Task: estimate the HLE17 result for a sheet of InSbSSe2 in P3m1 (2 layers).
Answer: computed smallest direct gap 1.024 eV

Q: What does r²SCAN give for the (001) surface plane of KNaZnSe$_{2}$ in No. 15 (8.1 Å thick film)?
A: The computed smallest direct gap is 2.452 eV.

Q: What does HSE06 give for SnGeTe2 in Fdd2?
A: The computed smallest direct gap is 0.645 eV.

Task: estimate the r²SCAN+SOC result for the (010) surface of Ca2SnSe4 in Pbam (11.7 Å film).
Answer: computed smallest direct gap 1.080 eV

Task: estimate the HSE06 result for the (001) surface plane of PbTe$_{2}$ in No. 58 (11.8 Å thick film).
Answer: computed smallest direct gap 0.558 eV

Q: What does HSE12s give for a freestanding sheet of Zr$_{3}$TiS$_{8}$ in No. 166 (2L)?
A: The computed smallest direct gap is 1.485 eV.

Q: What does HSE06 give for the (100) surface plane of Cs$_{2}$AgAuCl$_{2}$Br$_{4}$ in No. 139 (7.5 Å thick film)?
A: The computed smallest direct gap is 2.444 eV.

Task: estimate the HSE06 result for the (110) surface plane of Cs$_{2}$Pd$_{3}$S$_{4}$ in No. 69 (5.4 Å thick film).
Answer: computed smallest direct gap 0.917 eV

Task: estimate the HSE06 result for the (001) surface of InAs in P42/mnm (8.6 Å film).
Answer: computed smallest direct gap 1.340 eV
Measurements on bulk InAs (F-43m) find a band gap of 0.36 eV.

Q: What does r²SCAN+D4 give for the (100) surface of Ag2InBS4 in I-4 (8.3 Å film)?
A: The computed smallest direct gap is 1.484 eV.

Task: estimate the HSE06 result for the (100) surface plane of CdZn$_{2}$SeTe$_{2}$ in No. 119 (6.4 Å thick film).
Answer: computed smallest direct gap 2.112 eV

Q: What does r²SCAN+D3(BJ)-ATM give for the (11$\bar{2}$0) surface plane of MgCd$_{2}$Zn$_{2}$Se$_{5}$ in No. 160 (6.2 Å thick film)?
A: The computed smallest direct gap is 2.246 eV.

Task: estimate the HSE06 result for the (11$\bar{2}$0) surface plane of In$_{2}$Ga$_{2}$N$_{3}$As in No. 156 (3.5 Å thick film).
Answer: computed smallest direct gap 2.627 eV

Q: What does HSE06 give for the (112̄0) surface plane of AtCoO₆Pb in No. 149 (5.2 Å film)?
A: The computed smallest direct gap is 1.151 eV.

Task: estimate the HSE06 result for the (11$\bar{2}$0) surface plane of KLuO$_{2}$ in No. 166 (10.1 Å thick film).
Answer: computed smallest direct gap 3.392 eV

Task: estimate the HSEsol result for LiSeAsS in No. 8.
Answer: computed smallest direct gap 0.770 eV

Task: estimate the HSE06 result for the (11$\bar{2}$0) surface plane of ThCu$_{2}$P$_{2}$ in No. 164 (4.0 Å thick film).
Answer: computed smallest direct gap 1.227 eV

Q: What does HSE06 give for the (010) surface plane of β-NaGaO$_{2}$ (10.8 Å thick film)?
A: The computed smallest direct gap is 4.034 eV.

Q: What does r²SCAN give for Hf$_{2}$Zr$_{3}$Se$_{7}$Te$_{3}$ in No. 8 (remark: doubtful: the gap is so narrow that the bands may be crossed or inverted)?
A: The computed smallest direct gap is 0.111 eV.

Task: estimate the BEEF-vdW result for BaSr$_{4}$O$_{5}$ in No. 12.
Answer: computed smallest direct gap 3.170 eV

Task: estimate the HSE06+D3(BJ) result for a freestanding sheet of MoReS$_{4}$ in No. 8 (thickness 1 layer).
Answer: computed smallest direct gap 1.282 eV

Q: What does HSE06 give for the (110) surface plane of CsKAgSb in No. 40 (10.2 Å thick film)?
A: The computed smallest direct gap is 1.030 eV.

Task: estimate the HSE06 result for the (010) surface of SrCuInSe3 in P21/m (8.1 Å film).
Answer: computed smallest direct gap 2.259 eV

Q: What does HSE12+SOC give for RbAuC2 in P4/mmm?
A: The computed smallest direct gap is 3.126 eV.